Calculated properties

- orthorhombic La2Rh [Pnnm, #58]: DFT-r2SCAN ΔE_f -0.58 eV atom⁻¹
- triclinic CuSO4 [P-1, #2]: r2SCAN+U+rVV10 ΔE_f -1.19 eV atom⁻¹; vs experiment: CuSO4 (Pnma): formation enthalpy = -184 kcal/mol, or -1.3298 eV/atom (298 K, anhydrous crystalline)
- monoclinic V2MoO8 [Cm, #8]: DFT-r2SCAN ΔE_f -2.32 eV atom⁻¹
- tetragonal CsMo14Bi4 [P4/mmm, #123]: DFT-r2SCAN ΔE_f 0.07 eV atom⁻¹
- triclinic Cs4Co2VReN7 [P-1, #2]: DFT-r2SCAN ΔE_f -0.40 eV atom⁻¹
- Ba3SiTe3Se2 [P4212]: SCAN ΔE_f -1.53 eV atom⁻¹
- rhombohedral Ta2CN2H2 [R-3m, #166]: r2SCAN+D4 ΔE_f -0.74 eV atom⁻¹
- monoclinic BaSc6Te8 [P2/m, #10]: DFT-PBEsol ΔE_f -1.30 eV atom⁻¹
- ZrTiGe2 [Pmn21]: r2SCAN+rVV10 ΔE_f -0.77 eV atom⁻¹
- tetragonal Fe6AlGe [P4/mmm, #123]: DFT-r2SCAN ΔE_f -0.13 eV atom⁻¹
- rock-salt YAs: r2SCAN+rVV10 ΔE_f -1.83 eV atom⁻¹; vs experiment: formation enthalpy = -324 kJ/mol (298 K, thermochemical tables)
- triclinic Cd16Ge16N31H [P1, #1]: r2SCANh ΔE_f -0.07 eV atom⁻¹
- tetragonal ordered Hg0.25Zn0.75Te [I-42m, #121]: r2SCAN+rVV10 ΔE_f -0.44 eV atom⁻¹
- trigonal HgBe7Te8 [P3m1, #156]: r2SCAN+rVV10 ΔE_f -0.39 eV atom⁻¹
- hexagonal NiW4S8 [P63mc, #186]: DFT-r2SCAN ΔE_f -0.78 eV atom⁻¹
- TaGa2 [Cmcm]: DFT-r2SCAN ΔE_f -0.23 eV atom⁻¹